Calculated properties

We ran r2SCAN on platinum at the nickel position (Pt$_\text{Ni}$) (site 1 of 2) in T′-La$_4$Ni$_3$O$_8$ (1 in 6) and found that its density of states within about 0.4 eV of the Fermi energy is 0.089 states/eV per atom, its net magnetic moment of the simulation cell (spin only) is 3.996 μB and its largest atomic spin magnetic moment is 0.937 μB.
When rhombohedral Cs$_2$NaCoF$_6$ (No. 166) is calculated with r²SCAN0, the calculated gap between the highest occupied and lowest unoccupied levels is 5.274 eV and the largest atomic spin magnetic moment is 3.385 μB.
When carbon at the phosphorus position (C$_\text{P}$) in tetragonal Li$_5$PS (No. 123) (1 in 8) is calculated with r2SCAN, the cell length a is 4.032 Å, the lattice constant c is 5.978 Å, the average nearest-neighbor distance at the 12-coordinate dopant site is 2.577 Å and the change in cell volume per atom is -1.739 %.
When the (11-20) surface of Ca2Au2PSb (P3m1) (6.7 Å film) is calculated with HSE06, the calculated E$_g$ (direct) is 1.811 eV.
When the (101) surface of Pb2SSe (I41/amd) (10.7 Å film) is calculated with r2SCAN, the ionization energy is 4.68 eV.
We ran PBEsol on hexagonal Hf$_2$GaC(11$\bar{2}$0) surface (No. 194) (6.5 Å film) and found that its calculated energy gap is 0.00 eV.
When orthorhombic Sr$_2$GeSe$_4$ (No. 40) is calculated with r2SCAN, the calculated largest energy gap near the Fermi level is 2.182 eV and the calculated gap between the highest occupied and lowest unoccupied levels is 2.182 eV. In experiments on it, the band gap is 2.0 eV (optical).
When tetragonal TaAs$_2$(100) surface (No. 139) (10.2 Å film) is calculated with HSE06, the density of states within about 0.2 eV of the Fermi energy is 0.581 states/eV per atom.
When orthorhombic TaVSi(001) surface (No. 62) (11.8 Å film) is calculated with LDA, the calculated energy gap is 0.00 eV.
When monoclinic HfMoO$_5$ (No. 15) is calculated with r2SCAN, the effective mass of electrons is 1.24 m_e.
When tetragonal UOS (No. 129) is calculated with PBEsol (remark: doubtful), the density of states within about 0.4 eV of the Fermi energy is 1.781 states/eV per atom and the spin polarization near the Fermi level is 89.17 %.
We ran HSE06 on orthorhombic TiV$_3$(001) surface (No. 63) (8.4 Å film) (remark: doubtful: it includes the strain energy of another functional's geometry) and found that its specific surface energy is 2.24 J m-2.
We ran PET-OMat-S (machine-learned potential) on tetragonal ordered InP$_{0.5}$Sb$_{0.5}$(110) surface (No. 122) (8.8 Å film) and found that its specific surface energy is 0.43 J m-2.
When gamma-TiAl (P4/mmm) is calculated with optB88-vdW, the density of states within about 0.4 eV of the Fermi energy is 0.892 states/eV per atom.
We ran LAK on hexagonal Nb$_3$Ru$_3$GeSi$_2$ (No. 189) and found that its density of states within about 0.4 eV of the Fermi energy is 0.619 states/eV per atom.
When phosphorus at the sulfur position (P$_\text{S}$) (site 2 of 3) in hexagonal La$_3$CuGeS$_7$ (No. 173) (1 in 14) is calculated with r2SCAN, the cell length a is 10.40 Å, the lattice constant c is 5.925 Å, the mean dopant–nearest-neighbour distance is 2.206 Å and the change in cell volume per atom is 0.520 %.
We ran LDA on tetragonal ordered Mg$_{0.25}$Zn$_{0.625}$Cd$_{0.125}$Se (No. 111) (middle pair) (remark: doubtful: it includes the strain energy of another functional's geometry) and found that its pair interaction energy (negative = attractive) is -0.045 eV.
When W3Mo3Al2 (R32) is calculated with EAM (force field), the lowest optical phonon frequency at Γ (imaginary shown as negative) is 131.0 cm⁻¹.
When orthorhombic SrScCuTe$_3$ (No. 63) is calculated with r2SCAN, the V/N is 28.1 Å³ per atom.
When a neutral Pt-on-Y antisite in CaYPt2 (P4/mmm) (32-atom cell) is calculated with r2SCAN, the mean outward relaxation of the nearest neighbours around the defect is -0.010 Å and the maximum host-atom displacement is 0.160 Å.
We ran r2SCAN on monoclinic MgZn$_2$Se$_2$Te(010) surface (No. 8) (6.2 Å film) and found that its calculated E$_g$ (direct) is 2.654 eV.
We ran revTPSS on monoclinic ordered WHf$_{0.5}$Ti$_{0.5}$SiGe$_3$ (No. 5) and found that its V/N is 15.1 Å³ per atom.
When monoclinic Y$_4$ScSiTe$_5$ (No. 12) is calculated with rev-vdW-DF2, the density of states within about 0.4 eV of the Fermi energy is 0.257 states/eV per atom.
When a neutral missing tantalum atom (V$_\text{Ta}$) (next to 12 Ta and 2 W) in orthorhombic Ta$_5$W (No. 65) (24-atom cell, Ta-rich) is calculated with PBEsol, the formation energy is 3.65 eV.
We ran HSE06 on the (11-20) surface of Sr2SbBr (R-3m) (11.9 Å film) and found that its electron affinity (EA) is 2.71 eV.
When a neutral Cl interstitial in RbCuCl3 (C2/c) (40-atom cell) is calculated with PBEsol (remark: doubtful), the calculated gap between the highest occupied and lowest unoccupied levels is 0.025 eV.
We ran HSE06 on a neutral Hf-on-Cu antisite in HfCu4Al (F-43m) (48-atom cell, from the pure elements) (remark: doubtful: it includes the strain energy of another functional's geometry) and found that its formation energy is 2.16 eV.
When orthorhombic VFe$_3$Mn$_2$Ge$_2$N$_2$ (No. 42) is calculated with PBEsol+DMFT, the largest screened d-shell local moment in the paramagnetic phase is 1.489 μB, the maximum instantaneous local moment of a d shell is 2.447 μB and the quasiparticle mass renormalisation is 2.413.
When a neutral Fe vacancy in TiMnFePt (F-43m) (32-atom cell) is calculated with PBEsol, the density of states within about 0.4 eV of the Fermi energy is 0.651 states/eV per atom, the spin polarization near the Fermi level is 23.87 %, the net magnetic moment of the simulation cell (spin only) is 37.63 μB and the largest atomic spin magnetic moment is 3.396 μB.
When Y3NiAl3 (P-1) is calculated with PBEsol, the density of states within about 0.4 eV of the Fermi energy is 0.854 states/eV per atom.
We ran MACE-MPA-0+D3(BJ) (machine-learned potential) on monoclinic HfPt$_2$S$_3$Se$_3$ (No. 8) (remark: without LO-TO splitting) and found that its top zone-centre optical mode is 323 cm⁻¹.
When orthorhombic HfGe$_2$(110) surface (No. 63) (3.7 Å film) is calculated with PBEsol, the specific surface energy is 1.79 J m-2.